Computed values

SCAN gives orthorhombic GeZrO4 (Cmmm) (uniaxial ε_[010] = +2%, ε⊥ = 0) a calculated band-gap energy of 1.89 eV. PBE predicts that cubic Rb2AgCrF6 (Fm-3m) (ε_[110] = -1%, uniaxial) has a total magnetic moment per atom of 0.30 μB/atom. GLLB-SC predicts that ZrSiC2 (P63mc) (-3% biaxial strain in the (0001) plane, other dimensions held) has a hole effective mass mh* harmonically averaged over directions of 0.659 m_0. vdW-DF-cx gives a sheet of Sn4S5Te2Se a density of states within about 0.2 eV of the Fermi energy of 0.170 states/eV per atom. In experiments on unstrained Fe2PO5 (I41/amd), the volume is 11.13 Å³/atom (17 K, diffraction). PET-OMat-S (machine-learned potential) predicts that beta-Fe2PO5 (ε_[110] = -0.5%, uniaxial) has a volume per atom of 11.5 Å³/atom. SevenNet-l3i5 (machine-learned potential) gives orthorhombic SnGeSi2O8 (Cmm2) an isotropic shear modulus μ (Hill approximation) of 136.4 GPa and an E_Hill of 340.2 GPa. PBE+D3(BJ) predicts that CsSnClI2 (Pmmm) (-1% uniaxial strain along [010]) has a hole effective mass mh* harmonically averaged over directions of 0.341 m_0, an energy relative to the unstrained structure of 0.741 meV per atom and a tension-positive uniaxial stress of -0.583 GPa. r2SCAN gives orthorhombic WZrSi2 (Pmc21) (fixed WTiSi2 cell) a calculated band-gap energy of 0.00 eV. WC gives Co2PdPtCu4 (P4mm) a density of states within about 0.2 eV of the Fermi energy of 0.755 states/eV per atom, a spin polarization near the Fermi level of -51.87 % and a largest atomic spin magnetic moment of 1.885 μ_B. PBEsol predicts that HfZrO4 (Cmmm) (+1% uniaxial strain along [100]) has a softest optical mode frequency at q = 0 (negative if unstable) of 109.9 cm-1, a relative permittivity εr (electronic contribution, averaged over directions) of 4.927 and an isotropically averaged refractive index n(λ → ∞) of 2.220. PBE predicts that orthorhombic Ba3MnSb3 (Cmce) has an E_f of -0.80 eV atom⁻¹. In experiments on HgS (hexagonal, P3121), the band gap is 2.0 eV (300 K). WC gives hexagonal mercury sulfide (P63mc) (initial space group P63mc, form 1) a calculated band-gap energy of 0.00 eV. Measurements on ZrO2 (tetragonal, P42/nmc) find a smallest direct gap of 5.87 eV (film, nanostructure, 5 nm layers in Al2O3 nanolaminate, Al2O3 absorption subtracted, optical transmission and reflection). PBE gives tetragonal zirconia (P42/nmc) (uniaxial ε_[110] = +1%, ε⊥ = 0) a calculated direct band gap of 4.074 eV. GFN1-xTB (tight binding) gives trigonal HfSi3C4 (P3m1) an average electron effective mass of 3.69 m_0. revPBE predicts that monoclinic Cd2SeSO6 (Pm) (fixed Pb2SeSO6 cell) has a calculated direct band gap of 2.518 eV. MACE-MPA-0 (machine-learned potential) predicts that rhombohedral Bi2CoAlO6 (R3) has a bulk modulus B of 92 GPa. When BaSe (B1, Fm-3m) at ambient pressure is measured, the density is 5.02 g/cm³. When BaSe (rock-salt, Fm-3m) at ambient pressure is measured, a = 6.62 Å. PBEsol gives rock-salt BaSe (Fm-3m) (at 1 GPa) a unit-cell parameter a of 6.499 angstrom, a calculated density of 5.234 g cm⁻³, an average nearest-neighbor distance of 3.249 angstrom, a smallest first-neighbour distance of selenium of 3.249 angstrom, a longest Se bond length in the first coordination shell of 3.249 angstrom and a volumetric change of -2.316 %. In the lab, Bi (R-3m) shows a volume of 35.39 Å³/atom (diffraction). PBE gives simple cubic bismuth (Pm-3m) a volume per atom of 35.2 Å³/atom. HSE06 gives trigonal HfZrSSe3 (P3m1) (under biaxial strain of +1.5% in the (0001) plane) a calculated direct band gap of 1.683 eV. PBE gives a sheet of In2TeSe (remark: without LO-TO splitting) a top zone-centre optical mode of 202 cm-1. PBEsol predicts that tetragonal Pb2AlTaO6 (P4/mmm) (+3% shear deformation between [001] and [110]) has an average nearest-neighbor distance of 2.079 angstrom, a smallest first-neighbour distance of tantalum of 1.973 angstrom and a longest Ta bond length in the first coordination shell of 1.985 angstrom. r2SCAN gives rhombohedral Ni3Cu3Sn2 (R3m) (1.5 GPa) a volume per atom of 13.1 Å³/atom. PET-OMAD-S+D3(BJ) (machine-learned potential) predicts that Al4Se3S (P3m1) (remark: without LO-TO splitting) has a top zone-centre optical mode of 467 cm-1. As measured, Si0.5Ge0.5 (alloy, amorphous) has an optical gap of 1.45 eV (film, hydrogenated a-Si,Ge:H, about 50 at.% Ge, glow discharge, Tauc plot). HSE06 gives zinc-blende SiGe (F-43m) a calculated band-gap energy of 1.25 eV. PBEsol predicts that hexagonal LaMgGa (P-6m2) has an E_f of -0.37 eV atom⁻¹. Experimentally, unstrained HfNCl (R-3m) has a smallest direct gap of 4.0 eV (powder, optical spectroscopy). PBEsol0 predicts that SmSI-type hafnium nitride chloride (under biaxial strain of +2.4% in the (0001) plane) has a calculated direct band gap of 4.168 eV. PBEsol gives a sheet of VSnS4 (uniaxial strain εyy = +1%, y in-plane and ⊥ shortest lattice vector) a calculated band-gap energy of 0.00 eV. PET-OMat-S (machine-learned potential) gives trigonal RhCuSbAs (P3m1) (remark: without LO-TO splitting) a top zone-centre optical mode of 230 cm-1. In the lab, unstrained BN (P63/mmc) shows a volume of 9.04 Å³/atom (diffraction). vdW-DF-cx gives hexagonal boron nitride (P63/mmc) (under biaxial strain of -1% in the (0001) plane) a volume per atom of 8.6 Å³/atom. Experimentally, SnO2 (P42/mnm) has a volume of 11.92 Å³/atom (diffraction). PBE gives trigonal tin dioxide (P3121) a volume per atom of 18.4 Å³/atom. PBE predicts that monoclinic ordered Ga0.5In0.5As (C2/m) (fixed GaInSb2 cell) has an average nearest-neighbor distance of 2.868 angstrom and a mean bond length between the As site and its 8 nearest neighbours of 3.144 angstrom. PBE gives hexagonal Lu5Co19B2C4 (P6/mmm) an E_f of -0.24 eV atom⁻¹.